Calculated properties

Mn3As2 (C2/m), (010) surface, 3.5 Å film
functional: r²SCAN
E_vac − EF: 4.3 eV

full-Heusler MnCo2Ge, Ni dopant on a Co site, 6.25% Ni doping
functional: vdW-DF-C09
remark: doubtful: the average over energy may be far from the value at the Fermi level itself, and can even change the other way
spin polarization P close to the Fermi level: 36.59 %

Ge2SeTe (P21/m)
functional: GLLB-SC
theoretical direct band gap: 0.975 eV

MoSi2-type Ti2Pd (I4/mmm), (110)-oriented surface, film 4.4 angstroms in thickness
functional: LDA
remark: doubtful: it includes the strain energy of another functional's geometry
γ_surf: 2.3 J m-2

BiCuSeO (P4/nmm), (100)-oriented surface, film 5.8 angstroms in thickness
functional: HSE
remark: doubtful: the step to a band edge, which was taken from another method's bands, may not hold here
E_vac − EF: 4.1 eV

InGa2ScN4 (indium gallium scandium nitride) (P3m1), (11-20)-oriented surface, film 5.0 angstroms in thickness
functional: GGA-PBEsol
γ_surf: 1.5 J m-2

L12 LaSn3 (Pm-3m)
functional: SevenNet-l3i5 (machine-learned potential)
atomic volume: 28 Å³ per atom
experiment: volume = 27.34 Å³/atom (diffraction)

In2BiGaO6 (indium bismuth gallium oxide) (R3)
functional: GGA-PBE
directionally averaged hole effective mass (harmonic mean): 2.145 m_e
E_mix (ref. In3GaO6 and Bi3GaO6, both R3): 1.884 meV/atom

BaSc2B2O7 (R32)
functional: r²SCAN
atomic volume: 18 Å³ per atom

Zr3CN2 (I4/mmm)
functional: GGA-PBE
formation energy per atom: -1.5 eV per atom

NbWSe2Te2 (P3m1), neutral W monovacancy, supercell of 24 atoms
functional: GGA-PBE
electronic density of states near the Fermi level (within about 0.4 eV): 0.653 states/eV per atom

α-Ta, (110)-oriented surface, film 7.0 angstroms in thickness
functional: r²SCAN+rVV10
electronic density of states near the Fermi level (within about 0.2 eV): 1.265 states/eV per atom

InGaSSe (R3m)
functional: PBE+D3(BJ)
formation energy per atom: -0.6 eV per atom

stishovite (SiO2) (P42/mnm), (100)-oriented surface, film 10.6 angstroms in thickness
functional: GGA-PBE
γ_surf: 1.0 J m-2
experiment: SiO2 (amorphous): mean surface energy = 0.259 J/m² (296 K, surface enthalpy, dried precipitated silica gel, heat of solution calorimetry)

PdNi5 intermetallic (C2/m)
functional: PET-OMat-S (machine-learned potential)
bulk modulus: 194 GPa

MgSiN2 (P3m1), (11-20) surface, 9.3 Å film
functional: r²SCAN
E_vac − E_VBM: 4.8 eV